Computed values

Task: estimate the r²SCAN result for the sodium lithium lanthanum arsenide NaLi2LaAs2 (P-3m1).
Answer: volume 21 Å³/atom

Q: What does r²SCAN give for the lithium holmium copper chloride LiHoCu2Cl6 (Pmn21)?
A: The volume is 24 Å³/atom.

Q: What does r2SCAN+rVV10 give for rubidium cadmium bromide (Pnma)?
A: The volume is 31 Å³/atom.

Q: What does r²SCAN give for the gallium uranium oxide Ga2UO6 (P-31m)?
A: The volume is 11 Å³/atom.

Task: estimate the r²SCAN result for KNaCa2(BO3)2 (P-6).
Answer: volume 13 Å³/atom

Task: estimate the r2SCAN+rVV10 result for AgGaGeTe4 (I-4).
Answer: volume 31 Å³/atom

Q: What does r2SCAN+rVV10 give for CsHgBi (P-6m2)?
A: The volume is 42 Å³/atom.

Task: estimate the GGA-PBE result for LuIrSi (Pnma).
Answer: volume 17 Å³/atom
As measured, it has a volume of 16.97 Å³/atom (diffraction).

Q: What does HSE06+D3 give for GaTeCl (Pnnm)?
A: The volume is 28 Å³/atom.
When it is measured, the volume is 28.80 Å³/atom (diffraction).

Q: What does GGA-PBEsol give for CaMg4Pd intermetallic (Cmcm)?
A: The volume is 22 Å³/atom.

Q: What does r²SCAN give for TcBe2 intermetallic (P-62m)?
A: The volume is 11 Å³/atom.

Task: estimate the r2SCAN+rVV10 result for Cd2SbI (P41212).
Answer: volume 40 Å³/atom